First-principles data

compound & space group & case & method & result & expt. \\
\hline
Ti$_{2}$VO$_{5}$ & C2/c & Ti-site Hf, site fraction 1/8 & r2SCAN meta-GGA & a 10.21 Å; b-axis length 5.065 Å; lattice parameter c 7.132 Å; average bond length at the dopant site (6 nearest neighbors) 2.084 Å; change in cell volume per atom 1.920 % & - \\
Cd$_{2}$Ge$_{2}$PAs$_{3}$ & C2 & As-site Si (site 1 of 2), site fraction 1/12 & r2SCAN meta-GGA & a 12.50 Å; b-axis length 5.976 Å; lattice parameter c 5.886 Å; average bond length at the dopant site (4 nearest neighbors) 2.507 Å; change in cell volume per atom -0.233 % & - \\
Na$_{2}$AgTlF$_{6}$ & R3 & - & r2SCAN meta-GGA & a 5.827 Å; lattice parameter c 15.25 Å & - \\
Y$_{3}$SeS$_{2}$ & P$\bar{3}$m1 & Y-site Hf (next to 6 S), site fraction 1/12 & r2SCAN meta-GGA & a 3.941 Å; lattice parameter c 9.643 Å; average bond length at the dopant site (6 nearest neighbors) 2.670 Å; change in cell volume per atom -1.786 % & - \\
PtBr2I2 & Cmmm & Cl substituting for I, 1 in 10 & HSE06+D3 & a 8.297 Å; b-axis length 9.186 Å; lattice parameter c 3.914 Å; average bond length at the dopant site (2 nearest neighbors) 2.417 Å; change in cell volume per atom -1.852 % & - \\
ScIn$_{6}$AlN$_{8}$ & C2/m & - & r2SCAN meta-GGA & a 21.19 Å; b-axis length 3.232 Å; lattice parameter c 5.597 Å & - \\
UAu$_{2}$Sn & R$\bar{3}$m & Sn-site As, site fraction 1/8 & DFT (PBEsol) & a 4.907 Å; lattice parameter c 11.98 Å; average bond length at the dopant site (8 nearest neighbors) 3.033 Å; change in cell volume per atom -0.510 % & - \\
FrRbMnF$_{6}$ & F$\bar{4}$3m & - & HSE06 hybrid DFT & a 9.015 Å; ρ$_{calc}$ 4.328 g/cm^3; mean nearest-neighbor separation 2.120 Å; minimum distance between any two atoms 1.806 Å & - \\
LaYOs$_{4}$ & F$\bar{4}$3m & Y-site Sr, site fraction 1/4 & r2SCAN meta-GGA & a 7.677 Å; average bond length at the dopant site (16 nearest neighbors) 3.298 Å; change in cell volume per atom 1.336 % & - \\
Mo$_{7}$CrN$_{8}$ & P3m1 & Mo-site W (site 3 of 3), site fraction 1/14 & r2SCAN meta-GGA & a 5.706 Å; lattice parameter c 5.579 Å; average bond length at the dopant site (6 nearest neighbors) 2.147 Å; change in cell volume per atom 0.059 % & - \\
Mn2Pd7Sn3 & I4/mmm & - & r2SCAN meta-GGA & a 4.427 Å; lattice parameter c 19.87 Å & - \\
Ba2SrO3 & Immm & - & r2SCAN meta-GGA & a 3.815 Å; b-axis length 5.418 Å; lattice parameter c 11.56 Å; ρ$_{calc}$ 5.703 g/cm^3; mean nearest-neighbor separation 2.657 Å; mean Sr–neighbor distance (6 nearest neighbors) 2.645 Å & - \\
SnGe$_{15}$ & R3m & - & r2SCAN meta-GGA & a 4.057 Å; lattice parameter c 79.45 Å & - \\
Ca2Au3Zn4Sn & C222 & - & r2SCAN meta-GGA & a 6.022 Å; b-axis length 6.061 Å; lattice parameter c 11.22 Å & - \\
BaPd5 & P6/mmm & - & r2SCAN meta-GGA & a 5.541 Å; lattice parameter c 4.360 Å & a = 5.49, c = 4.34 Å (quoted from Pearson's handbooks) \\
MgNiP & P4/nmm & - & r2SCAN meta-GGA & a 3.780 Å; lattice parameter c 5.868 Å; ρ$_{calc}$ 4.514 g/cm^3; mean nearest-neighbor separation 2.409 Å; minimum distance between any two atoms 2.309 Å & - \\